tetragonal intermetallic MoVAl₆ (P4/mmm) by r2SCAN-L => V/N 14.6 Å^3/atom
monoclinic barium lanthanum niobium oxide (Ba₂LaNbO₆) (C2/m) by PBEsol => V/N 15.8 Å^3/atom [experimental value: volume 15.61 Å³/atom (300 K, diffraction)]
orthorhombic intermetallic Re₅Ga (Cmmm), (100)-plane biaxial strain: -3% by PBEsol => V/N 14.1 Å^3/atom
cubic lithium indium aluminum chloride (LiIn₂AlCl₆) (Fm-3m) by SevenNet-0 (machine-learned potential) => V/N 24.1 Å^3/atom